First-principles data

M05-2X run on Ga₇AlAs₂Sb₆ (Pm, monoclinic) finished: theoretical bandgap energy = 2.6 eV
PET-OMat-S (machine-learned potential) run on Sr₂AuP (R3m, rhombohedral) (remark: without LO-TO splitting) finished: highest phonon wavenumber at q = 0 (without LO–TO splitting) = 207 cm-1
DFT-r2SCAN run on In₆N₅As (P31m, trigonal) finished: a = 6.354 Å, unit cell dimension c = 5.936 Å, crystal density = 6.671 g/cm³, average nearest-neighbor distance ⟨dNN⟩ = 2.201 Å, d_min(As–first shell) = 2.564 Å, longest As–X distance (X = first-shell neighbor) = 2.608 Å
DFT-r2SCAN run on Ni₃CdAl₂ (P4/mmm, tetragonal) finished: mean density of states in a window of roughly ±0.2 eV centred on EF = 0.462 states/eV per atom
PET-OMAD-S (machine-learned potential) run on Zr₂In₂C (R3̄m, rhombohedral) finished: average volume per atom = 20 Å³/atom
DFT-PBEsol run on CaC₂ (I4/mmm, tetragonal), +4.5% biaxial strain in (001), no Poisson relaxation finished: εs = 14
DFT-PBEsol run on Ti₂V₂Si₄As₃P (I4mm, tetragonal) finished: formation energy from the elements = -0.6 eV per atom
WC run on Sn₃Te (I4̄, tetragonal) finished: mean density of states in a window of roughly ±0.4 eV centred on EF = 0.535 states/eV per atom
SCAN+rVV10 run on CTe2 (Cmce), at 0.5 GPa finished: average volume per atom = 31 Å³/atom
PET-OMat-S (machine-learned potential) run on FeCoMn₄ (P2₁/m, monoclinic) (remark: doubtful: it relaxed to a cell whose proportions differ from the given one's by over 8%) finished: formation energy from the elements = 0.0 eV per atom
DFT-r2SCAN run on AuBSe2 (I-42d) finished: median energy of optical transitions = 4.098 eV
MACE-MPA-0 (machine-learned potential) run on Sr₂In₆Pb (P3̄m1, trigonal) finished: bulk modulus K = 29 GPa
DFT-r2SCAN run on CuInSe2 (R-3m) finished: average volume per atom = 20 Å³/atom [lab value: CuInSe2 (I-42d): volume = 24.26 Å³/atom (diffraction)]
DFT-r2SCAN run on BiAlCl₆ (R3̄, rhombohedral) finished: bulk modulus K = 31 GPa
DFT-PBEsol run on Hf₃PdO (Cmcm, orthorhombic) finished: mean density of states in a window of roughly ±0.2 eV centred on EF = 0.531 states/eV per atom
DFT-r2SCAN run on AuAlTeSe (P4mm, tetragonal), P = 8 GPa finished: average volume per atom = 21 Å³/atom
DFT-PBEsol run on Ti7Cr (I4/mmm) finished: mean density of states in a window of roughly ±0.2 eV centred on EF = 1.766 states/eV per atom
HSE06+D3(BJ) run on WS₂ (R3̄m, rhombohedral) finished: average volume per atom = 17 Å³/atom [lab value: WS2 (R3m): volume = 17.74 Å³/atom (diffraction)]
DFT-PBEsol run on VIrGe (P4̄2m, tetragonal) finished: mean density of states in a window of roughly ±0.4 eV centred on EF = 0.461 states/eV per atom, arithmetic mean of the Voigt and Reuss shear moduli = 65.29 GPa, E_Hill = 176.2 GPa, stiffness matrix element C11 = 269.8 GPa, stiffness matrix element C12 = 167.0 GPa, stiffness matrix element C13 = 156.8 GPa
DFT-r2SCAN run on Sr₂PdLiAs₂ (Amm2, orthorhombic) finished: mean density of states in a window of roughly ±0.4 eV centred on EF = 0.477 states/eV per atom
HISS+SOC run on Sn₃Ge₂Si₇ (P3m1, trigonal), +1% (112̄0) biaxial strain finished: theoretical bandgap energy = 0.8 eV
HSE12s run on HfTiGe₂O₈ (Imm2, orthorhombic), -0.75% (001) biaxial strain finished: theoretical minimum direct energy gap = 3.867 eV
DFT-HSE06 run on B20 CoSi (P213) finished: average volume per atom = 10 Å³/atom
PET-MAD-S 1.6 (machine-learned potential) run on MgZrIn (P4/nmm, tetragonal) finished: arithmetic mean of the Voigt and Reuss shear moduli = 22.99 GPa, E_Hill = 60.46 GPa, stiffness matrix element C11 = 95.62 GPa, stiffness matrix element C12 = 24.84 GPa, stiffness matrix element C13 = 39.49 GPa, stiffness matrix element C33 = 91.39 GPa